## AgAl3As2Se2 (P-4m2)
AFQMC on the volume (with the RPA's size correction and r²SCAN's curve) results
AFQMC bulk modulus: 68.4 GPa
volume from auxiliary-field quantum Monte Carlo: 23.66 A^3/atom

## AgAsO3 (R-3)
AFQMC on the volume (with the RPA's size correction) results
AFQMC bulk modulus: 123.2 GPa
volume from auxiliary-field quantum Monte Carlo: 11.85 A^3/atom
AFQMC volume correction: -0.6 %
measured: AgAsO3 (Pca21): volume = 13.57 Å³/atom (diffraction)

## wurtzite AlN (P63mc)
AFQMC on the volume (with the RPA's size correction) results
AFQMC bulk modulus: 204.1 GPa
volume from auxiliary-field quantum Monte Carlo: 10.52 A^3/atom
AFQMC volume correction: 1.2 %
measured: bulk modulus = 202 GPa (wurtzite), volume = 10.43 Å³/atom (diffraction)

## Y2O2Se (P-3m1)
AFQMC on the volume (with the RPA's size correction) results
AFQMC bulk modulus: 124.4 GPa
volume from auxiliary-field quantum Monte Carlo: 17.10 A^3/atom
AFQMC volume correction: -1.2 %

## NbBO4 (I41/amd)
AFQMC on the volume (with the RPA's size correction) results
AFQMC bulk modulus: 279.3 GPa
volume from auxiliary-field quantum Monte Carlo: 8.79 A^3/atom
AFQMC volume correction: -1.0 %
measured: volume = 8.81 Å³/atom (diffraction)

## ZnAlON (Pmc21)
AFQMC on the volume (with the RPA's size correction) results
AFQMC bulk modulus: 173.6 GPa
volume from auxiliary-field quantum Monte Carlo: 11.12 A^3/atom
AFQMC volume correction: 0.9 %

## orthorhombic ZnGeN2 (Pna21)
AFQMC on the volume (with the RPA's size correction) results
AFQMC bulk modulus: 182.3 GPa
volume from auxiliary-field quantum Monte Carlo: 11.46 A^3/atom
AFQMC volume correction: 1.0 %
measured: volume = 11.40 Å³/atom (diffraction)

## Li2ThN2 (P-3m1)
AFQMC on the volume (with the RPA's size correction) results
AFQMC bulk modulus: 114.7 GPa
volume from auxiliary-field quantum Monte Carlo: 13.09 A^3/atom
AFQMC volume correction: 0.7 %
measured: Li2ThN2 (P-3): volume = 13.11 Å³/atom (diffraction)

## chalcopyrite AgAlSe2
AFQMC on the volume (with the RPA's size correction) results
AFQMC bulk modulus: 61.5 GPa
volume from auxiliary-field quantum Monte Carlo: 24.31 A^3/atom
AFQMC volume correction: -1.2 %
measured: volume = 23.83 Å³/atom (diffraction)

## MgHgO2 (R-3m)
AFQMC on the volume (with the RPA's size correction) results
AFQMC bulk modulus: 92.2 GPa
volume from auxiliary-field quantum Monte Carlo: 13.42 A^3/atom
AFQMC volume correction: 0.7 %

## CaB2C6 (Fmm2)
AFQMC on the volume (with the RPA's size correction) results
AFQMC bulk modulus: 94.9 GPa
volume from auxiliary-field quantum Monte Carlo: 11.39 A^3/atom
AFQMC volume correction: -0.1 %

## ilmenite-type ZnGeO3
AFQMC on the volume (with the RPA's size correction) results
AFQMC bulk modulus: 180.2 GPa
volume from auxiliary-field quantum Monte Carlo: 9.88 A^3/atom
AFQMC volume correction: 0.2 %

## FeSi-type OsSi (P213)
AFQMC on the volume (with the RPA's size correction) results
AFQMC bulk modulus: 228.5 GPa
volume from auxiliary-field quantum Monte Carlo: 13.51 A^3/atom
AFQMC volume correction: 0.4 %
measured: volume = 13.22 Å³/atom (diffraction)

## LiAg3O2 (Ibam)
AFQMC on the volume (with the RPA's size correction) results
AFQMC bulk modulus: 75 GPa
volume from auxiliary-field quantum Monte Carlo: 14.17 A^3/atom
AFQMC volume correction: 1.4 %
measured: volume = 14.10 Å³/atom (diffraction)

## chalcopyrite CuAlS2 (I-42d)
AFQMC on the volume (with the RPA's size correction and r²SCAN's curve) results
AFQMC bulk modulus: 83.8 GPa
volume from auxiliary-field quantum Monte Carlo: 18.49 A^3/atom
measured: bulk modulus = 94 GPa (chalcopyrite), volume = 18.38 Å³/atom (diffraction)

## LiAgGaF5 (C2/c)
AFQMC on the volume (with the RPA's size correction) results
AFQMC bulk modulus: 41.7 GPa
volume from auxiliary-field quantum Monte Carlo: 12.80 A^3/atom
AFQMC volume correction: 1.6 %